Calculated properties

* defect chalcopyrite ZnGa₂Te₄ in I4̄, no. 82: r²SCAN+rVV10 enthalpy of formation -0.44 eV atom⁻¹
* NaPb4Se5 in Immm: r²SCAN+rVV10 V/N 27.7 Å^3/atom
* K₂MgF₄ in I4/mmm, no. 139: r²SCAN+rVV10 enthalpy of formation -3.44 eV atom⁻¹
* Zr₂TaFe₈Al(011̄2) surface in R3m, no. 160: r2SCAN surface energy per unit area 2.49 J m-2
* tetragonal perovskite BaTiO₃: HSE06 calculated energy band gap 3.31 eV; vs experiment: band gap 3.3 eV (perovskite, approximate)
* Hf2Co3Ni4 in C2/m, (20-1) surface: r2SCAN surface energy per unit area 2.43 J m-2
* ErNiIr(001) surface in Imma, no. 74, no spin: r2SCAN surface energy per unit area 1.90 J m-2
* Cd7ZnTe8 in F-43m, Sb on Te's site: r²SCAN+rVV10, against HSE06's band edges acceptor ionization energy ΔE_A from the valence band edge 0.26 eV, depth of the defect's deepest level from the nearer band edge 0.26 eV
* Ba₂LaCu₃O₇ in Pmmm, no. 47: r2SCAN V/N 13.8 Å^3/atom
* C15 YIr₂(111) surface: r2SCAN surface energy per unit area 2.16 J m-2
* Mn2RhTe6 in P21/c: r2SCAN density 6.99 g/cm³, decomposition energy (negative if stable) 59 meV atom⁻¹, cohesive energy 3.21 eV atom⁻¹, D(E_F) 0.44 per eV per atom
* AgHg₂AlTe₄ in I4̄2m, no. 121: r²SCAN+rVV10 equilibrium crystal shape (ECS) elongation 1, Wulff shape flatness 1.32, area fraction of the dominant facet family in the Wulff shape 50 %, mean specific surface energy of the Wulff polyhedron 0.31 J m-2, energy of formation of a 5 nm nanocrystal -0.196 eV atom⁻¹, equilibrium morphology sphericity 0.90
* monteponite (CdO): r²SCANh V/N 12.9 Å^3/atom; vs experiment: volume 12.94 Å³/atom (diffraction)
* MgWO₄ in C2/m, no. 12: r2SCAN V/N 13.4 Å^3/atom; vs experiment: MgWO4 (P2/c): volume 11.00 Å³/atom (diffraction)
* V(SH)S in Pm, no. 6: r2SCAN V/N 16.0 Å^3/atom
* BaCa₆O(PO₄)₄ in R3̄m, no. 166, Mg at an interstitial site: r²SCAN, against HSE06's band edges donor ionization energy ΔE_D from the conduction band edge 1.67 eV, depth of the defect's deepest level from the nearer band edge 1.67 eV
* TiNb₄S₈(0001) surface in P6₃/mmc, no. 194: the study of a molecule's splitting in DFT (RPBE, on a path from the gas that only a learned potential relaxed) (remark: on (0001)) E_a(CO₂(g) dissociative adsorption, RPBE) 0.00 eV
* GaAl₂N₃ in Cmc2₁, no. 36: HSE06 minimum direct CB1–CB2 splitting near the CBM (HSE06, up to 5 eV) 1.52 eV
* Sb₃AsTe₃ in R3̄m, no. 166: r2SCAN V/N 31.7 Å^3/atom
* ScRh4In3 in I4/mmm: r2SCAN bulk elastic modulus 168 GPa
* Cs₂Mg₂Te₃ in C2/m, no. 12: r²SCAN+rVV10 magnetization M 0.00 Bohr magnetons per atom
* Ti₃NbAl₂C₂(101̄0) surface in P3m1, no. 156: PBEsol surface energy per unit area 2.26 J m-2
* InAl3Sb4 in P-43m, Zn on In's site: a hydrogen-like model (on r²SCAN+rVV10's band mass) (remark: a hydrogen-like estimate) acceptor ionization energy ΔE_A from the valence band edge 0.05 eV, depth of the defect's deepest level from the nearer band edge 0.05 eV
* NiSbSe in P2₁3, no. 198: r²SCAN+rVV10 calculated energy band gap 0.00 eV
* antiperovskite Eu₃PbO, U: 5, valence: 2: r²SCAN+U, with Eu²⁺ and U = 5 eV position of the highest occupied 4f level (r2SCAN+U) -1.8 eV, lowest-lying empty 4f level position calculated with r2SCAN + Hubbard U 8.6 eV
* TiIrSi in Pnma, (210) surface: r2SCAN (remark: on (210), O next to Ti, H to Ir and Ti) r2SCAN E_act for H₂O_ads dissociation 0.51 eV, r2SCAN energy of H₂O fragments coadsorbed on neighboring sites -1.92 eV, DFT-r2SCAN transition-state energy for bond cleavage in H₂O -0.514 eV
* GaGe₂Sb in I4̄2d, no. 122, Li at an interstitial site: a hydrogen-like model (on r²SCAN+rVV10's band mass) (remark: a hydrogen-like estimate) donor ionization energy ΔE_D from the conduction band edge 0.00 eV, depth of the defect's deepest level from the nearer band edge 0.00 eV
* zircon-type ScAsO4 in I41/amd: HSE06 V/N 11.5 Å^3/atom
* Lu3NbO7 in C2221: derived from a search for surface states (r²SCAN) surface band gap as a percentage of the bulk gap at the semi-local level 98 %
* WO(SO₄)₂ in P2₁/c, no. 14: r²SCAN+rVV10 (remark: with most of the surface rearranged) mean specific surface energy of the Wulff polyhedron 0.42 J m-2, area fraction of the dominant facet family in the Wulff shape 28 %, Wulff shape flatness 1.18, equilibrium crystal shape (ECS) elongation 1.42, equilibrium morphology sphericity 0.87, energy of formation of a 5 nm nanocrystal -1.523 eV atom⁻¹
* M'-LuTaO₄ in P2/c, no. 13: r2SCAN bulk elastic modulus 134 GPa
* CsCuTeS₃ in P2₁3, no. 198: r²SCAN+rVV10 calculated energy band gap 2.01 eV; vs experiment: CsCuTeS3 (cubic): band gap 2.15 eV